Relaxed structures from a DFT study of Na on Be's site in BeO (P63mc)

They can include metastable forms and reference structures, such as a clean host or a free molecule. Learned potentials proposed many of the starting structures, and made any amorphous part.

A periodic cell (Be51NaO52, charge +1, net moment 2 μB), relaxed in HSE06:
104
Lattice="6.7271 6.991 0 -2.6908 9.3213 0 4.0363 2.3303 8.741" pbc="T T T"
Na 0.001 1.655 0.015
Be 1.462 3.951 0.028
Be 5.291 10.981 0.014
O 1.344 3.865 1.647
O -0.002 6.203 1.641
O 2.691 6.205 1.642
O -1.344 8.544 1.645
O 1.339 8.542 1.641
O 4.036 8.536 1.645
O 2.705 10.871 1.647
O 5.396 10.864 1.638
O 4.032 13.206 1.645
O 4.032 3.866 1.651
O 5.371 6.21 1.651
O 0.002 10.861 1.651
O 6.727 8.534 2.037
Be 2.708 3.086 2.2
Be 4.03 5.413 2.182
Be 1.347 5.451 2.184
Be 5.276 7.701 2.246
Be 0.004 7.757 2.178
Be 2.673 7.766 2.174
Be 1.364 10.089 2.18
Be 4.03 10.088 2.187
Be 2.691 12.423 2.189
Be 5.374 12.447 2.187
Be 4.036 14.757 2.176
Be -1.24 10.027 2.252
Be 6.728 10.206 2.277
O 2.694 3.106 3.846
O 1.345 5.434 3.816
O 4.036 5.43 3.839
O -0.002 7.761 3.825
O 2.688 7.772 3.817
O 1.347 10.095 3.822
O 4.041 10.096 3.825
O 2.686 12.429 3.84
O 5.383 12.423 3.822
O 4.041 14.756 3.82
O 5.37 7.763 3.863
O 8.083 7.757 3.868
O 6.726 10.114 3.873
Be 2.679 6.225 4.339
Be 1.361 3.899 4.387
Be 4.04 3.877 4.388
Be 5.396 6.195 4.353
Be 1.338 8.546 4.359
Be 6.731 8.544 4.406
Be 4.014 8.555 4.375
Be 0.021 10.875 4.382
Be 2.689 10.87 4.362
Be 5.358 10.888 4.39
Be 4.04 13.202 4.359
Be 6.728 13.204 4.365
Be 5.385 15.507 4.381
O 2.676 6.237 5.979
O 5.405 6.226 5.983
O 1.337 8.55 6.006
O 4.033 8.541 6.01
O 6.73 8.547 6.025
O 9.415 8.53 6.002
O 2.688 10.857 5.993
O 5.371 10.877 6.02
O 8.055 10.89 6.005
O 4.059 13.212 5.991
O 6.734 13.206 6.01
O 5.382 15.525 6.018
O 4.035 3.904 6.088
Be 4.037 5.497 6.408
Be 2.674 7.791 6.523
Be 5.386 7.779 6.523
Be 1.342 10.103 6.545
Be 5.394 12.431 6.55
Be 8.073 12.432 6.534
Be 4.045 14.744 6.538
Be 6.73 14.756 6.545
Be 8.074 7.752 6.556
Be 4.031 10.096 6.552
Be 6.715 10.105 6.553
Be 9.366 10.07 6.563
Be 2.748 12.397 6.555
O 4.051 5.861 8.079
O 9.176 9.961 8.13
O 2.933 12.293 8.123
O 6.718 5.412 8.202
O 8.037 7.708 8.205
O 2.666 7.815 8.189
O 5.377 7.776 8.188
O 4.051 10.054 8.199
O 6.674 10.086 8.2
O 5.452 12.422 8.201
O 8.108 12.426 8.198
O 6.732 14.752 8.2
O 8.061 17.102 8.199
Be 9.368 8.518 8.714
Be 4.03 8.556 8.737
Be 6.747 8.554 8.734
Be 8.021 10.838 8.715
Be 2.725 10.853 8.71
Be 5.368 10.868 8.728
Be 4.097 13.153 8.715
Be 6.748 13.203 8.736
Be 5.385 15.504 8.737
Be 8.04 15.571 8.736

A periodic cell (Be51NaO52, charge +1, net moment 2 μB), relaxed in DD-RSH-CAM:
104
Lattice="6.7271 6.991 0 -2.6908 9.3213 0 4.0363 2.3303 8.741" pbc="T T T"
Be 0.012 6.222 0.012
Be 2.696 6.221 0.012
Be 1.323 8.546 0.001
Be 2.692 10.886 0.011
Be 1.346 13.165 0.005
Be 4.028 13.227 0.005
Be 1.476 3.967 0.055
Be 5.355 6.059 0.051
Be 3.888 8.597 0.059
Be 5.276 10.989 0.059
O -1.341 8.543 1.65
O 1.346 8.543 1.647
O 4.038 13.207 1.648
O 1.357 3.882 1.656
O 4.039 3.878 1.654
O 0.002 6.208 1.652
O 2.696 6.214 1.654
O 5.38 6.207 1.654
O 4.03 8.552 1.652
O 0.005 10.872 1.656
O 2.701 10.879 1.652
O 5.38 10.88 1.653
O 6.718 8.55 1.885
Be 2.699 3.089 2.192
Be 1.343 5.445 2.19
Be 4.033 5.429 2.195
Be -0.002 7.77 2.186
Be 2.681 7.77 2.194
Be 5.393 7.776 2.245
Be -1.356 10.099 2.218
Be 1.345 10.096 2.182
Be 4.035 10.104 2.207
Be 6.727 10.084 2.246
Be 2.697 12.428 2.191
Be 5.386 12.439 2.199
Be 4.055 14.761 2.186
O 1.346 5.445 3.824
O 4.035 5.426 3.849
O 0.004 7.764 3.835
O 2.687 7.771 3.829
O 1.352 10.092 3.824
O 4.042 10.096 3.837
O 2.688 12.431 3.844
O 5.382 12.433 3.834
O 4.042 14.761 3.825
O 2.696 3.106 3.853
O 5.359 7.755 3.873
O 8.091 7.75 3.868
O 6.725 10.127 3.874
Be 4.044 3.875 4.35
Be 2.677 6.227 4.339
Be 0.006 10.849 4.347
Be 1.333 3.901 4.352
Be 5.399 6.214 4.353
Be 1.342 8.546 4.36
Be 4.031 8.544 4.378
Be 6.732 8.544 4.352
Be 2.693 10.865 4.362
Be 5.376 10.885 4.382
Be 4.045 13.211 4.362
Be 6.726 13.209 4.364
Be 5.389 15.528 4.371
O 2.679 6.23 5.986
O 5.401 6.218 5.994
O 1.341 8.548 6.016
O 4.036 8.537 6.026
O 6.734 8.547 6.022
O 9.418 8.528 5.992
O 2.691 10.852 5.997
O 5.374 10.879 6.029
O 8.059 10.888 5.995
O 4.062 13.212 5.997
O 6.741 13.208 6.018
O 5.387 15.524 6.025
O 4.018 3.894 6.109
Be 2.643 3.077 6.379
Be 4.039 5.494 6.377
Be 8.067 7.744 6.532
Be 2.679 7.79 6.533
Be 5.394 7.78 6.531
Be 1.351 10.097 6.541
Be 6.707 10.1 6.529
Be 8.072 12.438 6.532
Be 4.049 14.745 6.543
Be 4.036 10.089 6.555
Be 2.78 12.378 6.558
Be 5.399 12.432 6.556
Be 6.732 14.757 6.553
O 4.047 5.846 8.095
O 9.061 9.891 8.096
O 2.942 12.285 8.114
O 6.723 5.421 8.209
O 8.053 7.727 8.208
O 2.675 7.801 8.203
O 5.404 7.782 8.204
O 4.065 10.048 8.204
O 6.706 10.093 8.2
O 5.451 12.425 8.21
O 8.11 12.421 8.212
O 6.735 14.756 8.215
O 8.064 17.103 8.206
Na 3.967 3.923 8.614
Be 2.75 10.861 8.734
Be 4.081 13.155 8.737

A periodic cell (Be51NaO52, charge -1), relaxed in HSE06:
104
Lattice="6.7271 6.991 0 -2.6908 9.3213 0 4.0363 2.3303 8.741" pbc="T T T"
O 1.345 3.883 1.65
O 0 6.212 1.647
O -1.345 8.548 1.646
O 1.341 8.546 1.647
O 4.037 8.545 1.647
O 5.388 10.881 1.648
O 4.031 3.875 1.654
O 2.696 6.218 1.65
O 5.372 6.217 1.652
O 0 10.869 1.65
O 2.702 10.878 1.653
O 4.029 13.214 1.653
O 6.727 8.546 1.962
Be 2.683 3.099 2.183
Be 1.347 5.435 2.174
Be 4.036 5.433 2.185
Be -0.004 7.769 2.176
Be 2.694 7.773 2.175
Be 5.383 7.772 2.238
Be -1.35 10.099 2.239
Be 1.346 10.098 2.174
Be 4.051 10.095 2.174
Be 6.727 10.096 2.238
Be 2.688 12.431 2.186
Be 5.381 12.429 2.176
Be 4.033 14.774 2.172
O 2.691 3.105 3.844
O 1.346 5.445 3.82
O 4.032 5.427 3.841
O 0.002 7.762 3.829
O 2.685 7.774 3.825
O 1.352 10.093 3.82
O 4.044 10.096 3.829
O 2.688 12.43 3.839
O 5.382 12.434 3.825
O 4.039 14.764 3.822
O 8.102 7.745 3.886
O 5.347 7.752 3.886
O 6.723 10.137 3.886
Be 6.727 8.547 4.347
Be 1.343 3.898 4.374
Be 4.032 3.88 4.404
Be 2.685 6.221 4.356
Be 5.382 6.21 4.374
Be 1.342 8.545 4.364
Be 4.027 8.543 4.383
Be 0.009 10.865 4.375
Be 2.694 10.866 4.355
Be 5.376 10.886 4.382
Be 4.041 13.213 4.355
Be 6.729 13.205 4.363
Be 5.386 15.526 4.382
O 2.673 6.235 5.983
O 5.409 6.222 5.997
O 1.338 8.547 6.012
O 4.033 8.542 6.025
O 9.419 8.522 5.997
O 6.733 8.552 6.016
O 2.69 10.846 5.983
O 5.368 10.882 6.025
O 8.055 10.896 5.997
O 4.063 13.214 5.982
O 6.733 13.209 6.011
O 5.383 15.522 6.024
O 4.037 3.884 6.075
Be 1.342 10.104 6.548
Be 2.749 12.395 6.545
Be 8.082 12.433 6.548
Be 4.038 5.504 6.551
Be 2.682 7.777 6.557
Be 5.393 7.773 6.554
Be 8.068 7.758 6.553
Be 4.033 10.092 6.561
Be 6.721 10.104 6.554
Be 9.363 10.067 6.556
Be 5.392 12.433 6.557
Be 4.034 14.748 6.551
Be 6.728 14.757 6.554
O 4.036 5.77 8.095
O 9.131 9.933 8.099
O 2.982 12.26 8.089
O 6.713 5.41 8.201
O 8.036 7.698 8.204
O 2.648 7.834 8.203
O 5.418 7.813 8.203
O 4.057 10.044 8.204
O 6.67 10.107 8.202
O 5.462 12.432 8.204
O 8.102 12.431 8.198
O 6.728 14.759 8.205
O 8.059 17.113 8.198
Na 4.042 3.882 8.704
Be 5.378 6.266 8.717
Be 4.044 8.532 8.729
Be 9.354 8.521 8.719
Be 6.734 8.557 8.729
Be 8.029 10.847 8.716
Be 2.738 10.852 8.716
Be 5.368 10.873 8.729
Be 4.088 13.162 8.718
Be 6.767 13.205 8.738
Be 9.429 13.271 8.718
Be 5.361 15.503 8.738
Be 8.054 15.57 8.738

A periodic cell (Be51NaO52, charge +1, atomic moments summing to 1.7 μB), relaxed in HSE06 with forces of up to 0.10 eV/Å left:
104
Lattice="6.7271 6.991 0 -2.6908 9.3213 0 4.0363 2.3303 8.741" pbc="T T T"
Be 5.349 6.08 0.045
Be 0.005 6.224 0.009
Be 2.698 6.208 0.014
Be 1.324 8.552 0.002
Be 2.707 10.888 0.01
Be 5.304 10.988 0.048
Be 1.349 13.157 0.01
Be 4.022 13.233 0.008
Be 1.462 3.945 0.053
Be 3.912 8.589 0.053
O 0.004 6.209 1.648
O 2.697 6.211 1.649
O -1.341 8.542 1.647
O 1.349 8.543 1.642
O 5.385 10.882 1.65
O 4.037 13.211 1.649
O 1.358 3.878 1.658
O 4.04 3.875 1.655
O 5.378 6.211 1.654
O 4.034 8.551 1.65
O 0.009 10.87 1.654
O 2.707 10.878 1.652
O 6.715 8.548 1.882
Be 2.7 3.088 2.197
Be 1.343 5.44 2.191
Be 4.034 5.425 2.198
Be 0 7.77 2.184
Be 2.683 7.768 2.192
Be 5.386 7.772 2.242
Be -1.351 10.098 2.212
Be 1.35 10.096 2.183
Be 4.041 10.105 2.206
Be 6.728 10.089 2.243
Be 2.698 12.429 2.195
Be 5.386 12.441 2.198
Be 4.052 14.765 2.189
O 1.349 5.443 3.825
O 0.002 7.763 3.831
O 2.687 7.771 3.826
O 1.353 10.092 3.825
O 4.042 10.096 3.837
O 2.687 12.431 3.848
O 5.383 12.434 3.833
O 4.04 14.761 3.827
O 2.696 3.105 3.855
O 4.035 5.425 3.85
O 5.357 7.756 3.871
O 8.089 7.751 3.866
O 6.724 10.124 3.875
Be 2.681 6.227 4.343
Be 6.729 8.543 4.348
Be 1.336 3.899 4.354
Be 4.04 3.876 4.368
Be 5.396 6.214 4.355
Be 1.34 8.545 4.359
Be 4.029 8.544 4.376
Be 0.006 10.851 4.352
Be 2.692 10.866 4.362
Be 5.374 10.887 4.38
Be 4.044 13.211 4.363
Be 6.729 13.209 4.364
Be 5.389 15.527 4.37
O 2.678 6.234 5.988
O 5.404 6.217 5.995
O 4.034 8.54 6.021
O 6.732 8.547 6.019
O 9.415 8.524 5.998
O 1.341 8.551 6.014
O 2.689 10.852 5.997
O 5.372 10.88 6.027
O 8.055 10.89 5.999
O 4.058 13.211 5.997
O 6.739 13.209 6.018
O 5.382 15.522 6.024
O 4.019 3.892 6.121
Be 2.632 3.072 6.418
Be 4.039 5.506 6.414
Be 8.062 7.743 6.526
Be 2.679 7.791 6.531
Be 5.39 7.777 6.52
Be 1.35 10.098 6.541
Be 6.707 10.098 6.519
Be 8.073 12.439 6.53
Be 4.046 14.743 6.544
Be 6.731 14.759 6.547
Be 4.036 10.091 6.553
Be 2.773 12.381 6.564
Be 5.397 12.432 6.553
O 4.057 5.864 8.097
O 9.047 9.885 8.1
O 2.944 12.285 8.121
O 6.726 5.417 8.208
O 8.045 7.721 8.201
O 2.673 7.815 8.198
O 5.389 7.778 8.194
O 4.068 10.054 8.204
O 6.712 10.078 8.192
O 5.461 12.424 8.208
O 8.122 12.419 8.207
O 6.739 14.76 8.208
O 8.061 17.111 8.205
Na 3.957 3.927 8.61
Be 2.742 10.863 8.736
Be 4.085 13.157 8.738

A periodic cell (Be51NaO52, atomic moments summing to 0.9 μB), relaxed in HSE06 with forces of up to 0.15 eV/Å left:
104
Lattice="6.7271 6.991 0 -2.6908 9.3213 0 4.0363 2.3303 8.741" pbc="T T T"
Be 1.46 3.939 0.05
Be -0.006 6.221 0.004
Be 2.716 6.221 0.001
Be 2.716 10.87 0.004
Be 5.3 10.978 0.033
Be 1.346 13.168 0.004
Be 4.006 13.245 0.004
O -0.001 6.207 1.646
O 2.689 6.207 1.647
O -1.344 8.545 1.647
O 1.34 8.541 1.646
O 4.031 8.543 1.646
O 5.386 10.878 1.645
O 1.354 3.876 1.656
O 4.035 3.871 1.657
O 5.374 6.212 1.653
O 0.006 10.866 1.654
O 2.704 10.875 1.653
O 4.034 13.207 1.651
O 6.726 8.552 1.924
Be 2.699 3.085 2.2
Be 1.342 5.439 2.188
Be 4.04 5.429 2.185
Be -0.006 7.771 2.182
Be 2.688 7.771 2.176
Be 5.386 7.772 2.225
Be -1.353 10.097 2.229
Be 1.347 10.093 2.18
Be 4.04 10.087 2.187
Be 2.693 12.426 2.192
Be 5.382 12.435 2.192
Be 4.038 14.771 2.172
Be 6.726 10.087 2.256
O 1.345 5.442 3.824
O 4.032 5.426 3.846
O 0.001 7.76 3.832
O 2.684 7.772 3.824
O 1.353 10.093 3.823
O 4.043 10.096 3.831
O 2.687 12.43 3.845
O 5.381 12.431 3.83
O 4.041 14.76 3.822
O 2.694 3.105 3.852
O 8.097 7.748 3.877
O 5.353 7.755 3.874
O 6.723 10.132 3.884
Be 2.679 6.224 4.339
Be 5.392 6.213 4.347
Be 6.73 8.544 4.347
Be 1.342 3.894 4.378
Be 4.035 3.874 4.392
Be 1.339 8.547 4.359
Be 4.028 8.544 4.37
Be 0.008 10.86 4.374
Be 2.692 10.865 4.36
Be 5.375 10.885 4.386
Be 4.042 13.211 4.358
Be 6.727 13.206 4.366
Be 5.388 15.528 4.376
O 2.676 6.238 5.983
O 5.406 6.221 5.988
O 1.338 8.548 6.012
O 4.03 8.541 6.017
O 6.729 8.547 6.018
O 9.418 8.525 6.001
O 2.689 10.851 5.99
O 5.368 10.879 6.028
O 8.054 10.895 6.003
O 4.062 13.214 5.99
O 6.737 13.208 6.016
O 5.382 15.522 6.025
O 4.034 3.904 6.098
Be 4.038 5.503 6.418
Be 2.675 7.791 6.534
Be 5.389 7.778 6.517
Be 8.069 7.755 6.549
Be 1.34 10.105 6.547
Be 6.716 10.099 6.548
Be 8.075 12.43 6.542
Be 4.046 14.744 6.542
Be 4.031 10.093 6.558
Be 9.352 10.061 6.553
Be 2.76 12.388 6.553
Be 5.396 12.429 6.556
Be 6.728 14.757 6.551
O 4.057 5.871 8.085
O 9.147 9.943 8.11
O 2.963 12.275 8.102
O 6.719 5.407 8.205
O 8.032 7.698 8.206
O 2.659 7.817 8.198
O 5.374 7.768 8.19
O 4.049 10.045 8.204
O 6.663 10.079 8.201
O 5.46 12.422 8.206
O 8.114 12.424 8.203
O 6.734 14.752 8.206
O 8.059 17.106 8.198
Na 4.031 3.96 8.656
Be 9.365 8.52 8.73
Be 8.022 10.833 8.731
Be 2.728 10.86 8.724
Be 5.365 10.867 8.735
Be 4.093 13.146 8.731

A periodic cell (Be51NaO52, charge +2, atomic moments summing to 0.9 μB), relaxed in HSE06:
104
Lattice="6.7271 6.991 0 -2.6908 9.3213 0 4.0363 2.3303 8.741" pbc="T T T"
Be 5.325 6.082 0.032
Be 2.677 6.213 0.003
Be -1.319 8.407 0.035
Be 1.346 8.559 0.002
Be 3.92 8.618 0.032
Be 0.144 10.912 0.023
Be 2.734 10.905 0
Be 1.337 13.176 0.003
Be 4.025 13.207 0
O 0 6.224 1.639
O 2.698 6.225 1.648
O 5.376 6.231 1.647
O -1.351 8.559 1.642
O 1.347 8.552 1.637
O 4.041 8.558 1.646
O -0.002 10.876 1.644
O 2.7 10.887 1.647
O 5.386 10.893 1.65
O 4.026 13.228 1.648
O 1.345 3.892 1.654
O 4.03 3.885 1.65
O 6.722 8.559 2.02
Be 2.689 3.123 2.193
Be 4.015 5.426 2.2
Be 1.351 5.457 2.18
Be 0.018 7.758 2.19
Be 2.676 7.769 2.194
Be 1.371 10.097 2.186
Be 4.045 10.123 2.192
Be 6.724 10.23 2.241
Be 2.689 12.438 2.189
Be 5.376 12.452 2.179
Be 4.03 14.76 2.203
Be 5.272 7.722 2.27
Be -1.242 10.048 2.264
O 2.695 3.111 3.846
O 1.347 5.45 3.818
O 4.036 5.431 3.846
O -0.001 7.771 3.824
O 2.691 7.775 3.827
O 1.347 10.097 3.818
O 4.041 10.099 3.826
O 2.685 12.435 3.845
O 5.387 12.437 3.819
O 4.036 14.767 3.828
O 5.366 7.763 3.868
O 8.08 7.761 3.861
O 6.724 10.116 3.859
Be 2.693 10.864 4.337
Be 4.052 13.213 4.341
Be 1.352 3.915 4.353
Be 4.038 3.889 4.365
Be 2.686 6.225 4.369
Be 5.382 6.195 4.39
Be 1.342 8.543 4.365
Be 4.013 8.557 4.385
Be 6.722 8.551 4.398
Be 0.02 10.873 4.358
Be 5.361 10.897 4.37
Be 6.733 13.211 4.362
Be 5.384 15.51 4.383
O 2.683 6.228 6.003
O 5.394 6.215 6.012
O 4.037 8.544 6.019
O 9.412 8.526 5.99
O 1.341 8.556 6.013
O 6.729 8.551 6.017
O 2.693 10.85 5.978
O 5.376 10.883 6.011
O 8.052 10.893 5.985
O 4.059 13.212 5.98
O 6.735 13.215 6.01
O 5.378 15.527 6.018
O 4.035 3.857 6.119
Be 2.628 3.08 6.417
Be 2.754 12.392 6.402
Be 8.058 7.748 6.527
Be 2.683 7.779 6.546
Be 1.344 10.095 6.524
Be 4.044 10.086 6.518
Be 6.712 10.104 6.521
Be 5.407 12.439 6.525
Be 8.078 12.448 6.534
Be 4.034 14.756 6.54
Be 6.731 14.763 6.542
Be 4.032 5.5 6.573
Be 5.382 7.769 6.552
O 9.048 9.909 8.091
O 3.065 12.208 8.081
O 6.715 5.419 8.204
O 4.032 5.668 8.153
O 8.041 7.733 8.192
O 2.667 7.824 8.201
O 5.397 7.808 8.202
O 4.06 10.095 8.186
O 6.714 10.095 8.188
O 5.444 12.433 8.196
O 8.09 12.438 8.2
O 6.728 14.771 8.202
O 8.06 17.131 8.205
Na 4.049 3.741 8.718
Be 5.371 6.259 8.729
Be 4.04 8.516 8.74
Be 9.43 13.264 8.727

A periodic cell (Be51NaO52, charge -1), relaxed in DD-RSH-CAM:
104
Lattice="6.7271 6.991 0 -2.6908 9.3213 0 4.0363 2.3303 8.741" pbc="T T T"
O 1.343 3.884 1.649
O 0.001 6.211 1.648
O -1.343 8.548 1.645
O 1.342 8.545 1.649
O 4.039 8.544 1.647
O 0.001 10.867 1.649
O 5.39 10.879 1.647
O 4.031 3.874 1.655
O 2.694 6.217 1.653
O 5.373 6.217 1.651
O 2.7 10.878 1.654
O 4.029 13.214 1.654
O 6.729 8.544 1.958
Be 2.682 3.099 2.182
Be 1.346 5.434 2.177
Be 4.037 5.433 2.185
Be -0.004 7.769 2.176
Be 2.696 7.773 2.178
Be 5.388 7.774 2.239
Be -1.352 10.1 2.24
Be 1.346 10.098 2.176
Be 4.051 10.095 2.174
Be 6.727 10.091 2.24
Be 2.687 12.431 2.187
Be 5.382 12.427 2.177
Be 4.034 14.774 2.172
O 2.688 3.106 3.846
O 1.344 5.446 3.824
O 4.032 5.429 3.843
O 0.003 7.763 3.831
O 2.685 7.775 3.829
O 1.352 10.092 3.823
O 4.042 10.097 3.831
O 2.689 12.429 3.84
O 5.382 12.435 3.829
O 4.039 14.765 3.826
O 8.101 7.746 3.883
O 5.348 7.754 3.883
O 6.723 10.135 3.883
Be 6.727 8.547 4.348
Be 1.339 3.898 4.375
Be 4.032 3.881 4.404
Be 2.684 6.222 4.358
Be 5.382 6.213 4.374
Be 1.342 8.545 4.366
Be 4.029 8.543 4.383
Be 0.007 10.864 4.374
Be 2.694 10.865 4.357
Be 5.378 10.885 4.382
Be 4.042 13.214 4.356
Be 6.729 13.207 4.365
Be 5.387 15.528 4.382
O 2.67 6.238 5.982
O 5.406 6.225 5.994
O 1.336 8.548 6.012
O 4.035 8.541 6.025
O 9.417 8.521 5.994
O 6.731 8.553 6.016
O 2.692 10.845 5.982
O 5.371 10.879 6.024
O 8.05 10.896 5.995
O 4.064 13.213 5.98
O 6.731 13.21 6.011
O 5.383 15.523 6.024
O 4.037 3.884 6.077
Be 1.341 10.105 6.545
Be 2.752 12.392 6.545
Be 8.08 12.434 6.547
Be 4.033 14.748 6.549
Be 4.036 5.509 6.55
Be 2.681 7.78 6.556
Be 5.393 7.774 6.556
Be 8.066 7.758 6.554
Be 4.035 10.09 6.56
Be 6.72 10.102 6.556
Be 9.358 10.066 6.555
Be 5.393 12.431 6.556
Be 6.727 14.758 6.554
O 4.033 5.775 8.09
O 9.129 9.931 8.094
O 2.984 12.259 8.084
O 6.712 5.412 8.202
O 8.036 7.698 8.207
O 2.65 7.835 8.204
O 5.418 7.812 8.205
O 4.062 10.043 8.204
O 6.673 10.102 8.205
O 5.464 12.429 8.205
O 8.099 12.432 8.199
O 6.729 14.757 8.206
O 8.062 17.111 8.197
Na 4.043 3.885 8.7
Be 5.372 6.269 8.713
Be 4.045 8.535 8.73
Be 9.353 8.523 8.715
Be 6.731 8.554 8.732
Be 8.03 10.841 8.713
Be 2.745 10.853 8.712
Be 5.374 10.87 8.731
Be 4.089 13.158 8.713
Be 6.764 13.204 8.739
Be 9.43 13.273 8.714
Be 5.361 15.504 8.738
Be 8.056 15.569 8.739

A periodic cell (Be51NaO52, atomic moments summing to 0.9 μB), relaxed in DD-RSH-CAM with forces of up to 0.15 eV/Å left:
104
Lattice="6.7271 6.991 0 -2.6908 9.3213 0 4.0363 2.3303 8.741" pbc="T T T"
Be 1.474 3.965 0.049
Be 0.004 6.221 0.005
Be 2.708 10.869 0.003
Be 5.267 10.98 0.044
Be 1.348 13.177 0.002
O -0.001 6.208 1.648
O 2.691 6.211 1.647
O -1.344 8.546 1.645
O 1.339 8.543 1.645
O 4.031 8.541 1.646
O 5.38 10.879 1.646
O 4.033 13.209 1.647
O 1.354 3.882 1.651
O 4.037 3.871 1.655
O 5.374 6.214 1.652
O 0.005 10.867 1.653
O 2.699 10.875 1.652
O 6.727 8.554 1.922
Be 2.699 3.088 2.195
Be 1.344 5.444 2.188
Be 4.04 5.432 2.181
Be -0.006 7.773 2.181
Be 2.688 7.773 2.177
Be 5.387 7.774 2.225
Be -1.355 10.099 2.23
Be 1.344 10.092 2.182
Be 4.034 10.084 2.187
Be 2.693 12.426 2.19
Be 5.38 12.439 2.194
Be 4.037 14.772 2.17
Be 6.726 10.086 2.254
O 2.691 3.104 3.847
O 1.345 5.441 3.823
O 4.033 5.426 3.845
O 0 7.761 3.833
O 2.685 7.771 3.826
O 1.35 10.092 3.826
O 4.042 10.093 3.831
O 2.686 12.427 3.842
O 5.38 12.432 3.831
O 4.038 14.764 3.823
O 8.094 7.749 3.875
O 5.355 7.756 3.87
O 6.724 10.133 3.877
Be 2.676 6.225 4.337
Be 5.393 6.218 4.349
Be 1.34 3.894 4.378
Be 4.033 3.87 4.381
Be 1.34 8.546 4.359
Be 4.03 8.541 4.374
Be 6.729 8.546 4.351
Be 0.003 10.859 4.375
Be 2.693 10.862 4.359
Be 5.375 10.883 4.385
Be 4.041 13.212 4.357
Be 6.727 13.206 4.365
Be 5.386 15.529 4.376
O 2.68 6.233 5.98
O 5.398 6.221 5.99
O 1.337 8.546 6.011
O 4.032 8.537 6.023
O 6.731 8.549 6.021
O 9.417 8.523 5.999
O 2.69 10.849 5.986
O 5.367 10.879 6.026
O 8.051 10.893 6.002
O 4.063 13.213 5.986
O 6.735 13.208 6.013
O 5.381 15.519 6.025
O 4.037 3.897 6.089
Be 4.037 5.483 6.376
Be 2.673 7.79 6.532
Be 5.394 7.782 6.527
Be 1.341 10.104 6.547
Be 2.765 12.384 6.549
Be 8.071 12.428 6.538
Be 4.044 14.743 6.54
Be 8.07 7.752 6.551
Be 4.032 10.09 6.557
Be 6.712 10.102 6.551
Be 9.346 10.056 6.559
Be 5.396 12.429 6.555
Be 6.728 14.755 6.552
O 4.041 5.855 8.079
O 9.144 9.944 8.106
O 2.968 12.272 8.097
O 6.714 5.412 8.206
O 8.035 7.701 8.208
O 2.667 7.801 8.201
O 5.391 7.774 8.198
O 4.053 10.043 8.204
O 6.668 10.089 8.203
O 5.456 12.425 8.206
O 8.103 12.428 8.201
O 6.733 14.753 8.209
O 8.063 17.102 8.199
Na 4.042 3.96 8.655
Be 9.362 8.527 8.722
Be 6.739 8.555 8.735
Be 8.021 10.828 8.725
Be 2.733 10.859 8.72
Be 5.369 10.865 8.733
Be 4.091 13.146 8.728
Be 8.05 15.574 8.739

A periodic cell (Be51NaO52, charge +1, atomic moments summing to 1.7 μB), relaxed in DD-RSH-CAM:
104
Lattice="6.7271 6.991 0 -2.6908 9.3213 0 4.0363 2.3303 8.741" pbc="T T T"
Be 1.481 3.974 0.029
Be 5.26 10.991 0.023
O 1.343 3.871 1.642
O 0 6.205 1.643
O 2.689 6.207 1.644
O -1.341 8.544 1.648
O 1.341 8.54 1.645
O 4.034 8.535 1.647
O 5.393 10.871 1.638
O 4.03 13.21 1.647
O 4.031 3.865 1.651
O 5.366 6.21 1.654
O 0.006 10.859 1.655
O 2.707 10.872 1.651
O 6.729 8.537 2.022
Be 2.709 3.086 2.201
Be 4.025 5.411 2.184
Be 1.349 5.459 2.188
Be 0.007 7.756 2.181
Be 2.671 7.766 2.178
Be 1.368 10.087 2.182
Be 4.028 10.086 2.193
Be 2.691 12.424 2.191
Be 5.373 12.457 2.191
Be 4.035 14.76 2.177
Be 5.253 7.689 2.255
Be -1.216 10.015 2.261
Be 6.728 10.237 2.279
O 2.692 3.105 3.846
O 1.343 5.437 3.82
O 4.035 5.428 3.843
O -0.001 7.762 3.829
O 2.686 7.773 3.823
O 1.348 10.093 3.824
O 4.041 10.096 3.83
O 2.688 12.426 3.841
O 5.38 12.424 3.826
O 4.041 14.76 3.822
O 5.369 7.762 3.855
O 8.084 7.756 3.861
O 6.728 10.113 3.86
Be 2.677 6.226 4.337
Be 1.358 3.899 4.386
Be 4.04 3.871 4.384
Be 5.397 6.2 4.353
Be 1.338 8.547 4.363
Be 6.732 8.543 4.406
Be 4.017 8.553 4.378
Be 0.018 10.872 4.385
Be 2.688 10.867 4.365
Be 5.362 10.886 4.391
Be 4.038 13.206 4.361
Be 6.725 13.205 4.366
Be 5.385 15.511 4.385
O 2.676 6.234 5.974
O 5.4 6.225 5.982
O 1.338 8.549 6.008
O 4.035 8.538 6.013
O 6.729 8.549 6.021
O 9.415 8.527 6.001
O 2.69 10.854 5.991
O 5.371 10.876 6.018
O 8.052 10.891 6
O 4.061 13.21 5.988
O 6.734 13.207 6.008
O 5.383 15.524 6.02
O 4.035 3.9 6.088
Be 4.034 5.486 6.368
Be 2.673 7.791 6.525
Be 5.389 7.781 6.53
Be 1.343 10.104 6.545
Be 5.396 12.43 6.549
Be 8.069 12.431 6.533
Be 4.046 14.743 6.535
Be 6.731 14.755 6.548
Be 8.074 7.752 6.557
Be 4.032 10.092 6.553
Be 6.714 10.107 6.555
Be 9.357 10.065 6.566
Be 2.755 12.391 6.555
O 4.04 5.854 8.069
O 9.17 9.96 8.126
O 2.946 12.285 8.116
O 6.714 5.412 8.203
O 8.039 7.705 8.207
O 2.666 7.807 8.196
O 5.392 7.777 8.195
O 4.055 10.046 8.201
O 6.675 10.092 8.201
O 5.453 12.424 8.201
O 8.102 12.43 8.202
O 6.733 14.753 8.204
O 8.064 17.104 8.2
Na 4.043 3.98 8.74
Be 9.365 8.522 8.709
Be 4.039 8.553 8.737
Be 6.743 8.558 8.729
Be 8.019 10.832 8.71
Be 2.735 10.853 8.705
Be 5.37 10.867 8.727
Be 4.098 13.146 8.712
Be 6.741 13.202 8.737
Be 5.386 15.505 8.736
Be 8.046 15.575 8.734
